Calculated properties

Ba5 Si1 in P4/mmm | PET-OMat-S (machine-learned potential) | lowest optical phonon at the zone centre (negative if imaginary) 26.93 cm⁻¹
Au1 Mg1 P1 in P6_3/mmc | sX-LDA | density of states within about 0.2 eV of the Fermi level 0.125 states/eV per atom
Bi2 O6 Te1 in Cmce, under biaxial strain of -1% in the (100) plane | DFT-r2SCAN | volume 13.2 Å³ per atom
Cd2 S2 Sn1 Te1 in P3m1, in the Pb2SnS2Te lattice | DFT-r2SCAN | mean distance to the nearest neighbour 2.695 Å | mean distance from the Cd site to its 6 nearest neighbours 3.090 Å
Ga2NSb in P3m1 | HSEsol | theoretical band gap 0.00 eV
rhombohedral Al4C3, applied [0001]–[11-20] shear of +2.25% | r2SCAN+rVV10 | theoretical band gap 1.62 eV; vs observed: unstrained Al4C3 (R-3m): band gap = 2.3 eV (single crystal, optical absorption)
Cd1 Pb4 S2 Se3 in R3m | PET-OMat-S (machine-learned potential) | volume 27.5 Å³ per atom
Pb4CdSe5 in R-3m | DFT-r2SCAN | volume 28.1 Å³ per atom
Nb1 O7 Y3 in Cmcm, under biaxial strain of +0.8% in the (001) plane | PBE0 | theoretical smallest direct gap 5.354 eV
S8 Sn1 Ti1 V2 in P2/m | optB86b-vdW (remark: doubtful: it includes the strain energy of another functional's geometry) | formation energy -0.94 eV per atom
C5 Mo1 Nb1 Si3 in R3m | SevenNet-l3i5 (machine-learned potential) | lowest optical phonon at the zone centre (negative if imaginary) 60.11 cm⁻¹
Co1 Ni3 in I4/mmm, in the PtNi3 lattice | DFT-PBEsol | density of states within about 0.2 eV of the Fermi level 1.542 states/eV per atom | spin polarisation near the Fermi level -77.24 % | shear modulus (Hill average) 78.05 GPa | Young's modulus (Hill average) 194.3 GPa | elastic constant C11 195.6 GPa | elastic constant C12 91.22 GPa
Hg1 S2 V1 in Pmc2_1, spin-polarized, FM | optB86b-vdW | density of states within about 0.4 eV of the Fermi level 0.500 states/eV per atom | spin polarisation near the Fermi level -20.61 % | largest spin moment on one atom 0.517 μB
Co1 Hg4 Y5 in P4/mmm | DFT-r2SCAN | volume 24.3 Å³ per atom
CdIr2Ga2 in P4/mbm | SCAN (remark: doubtful: it includes the strain energy of another functional's geometry) | formation energy -0.28 eV per atom
Te1 Zr1 in P-6m2, uniaxial strain ε = +3% along [1-100] | DFT-r2SCAN (remark: doubtful: the average over energy may be far from the value at the Fermi level itself, and can even change the other way) | density of states within about 0.2 eV of the Fermi level 0.143 states/eV per atom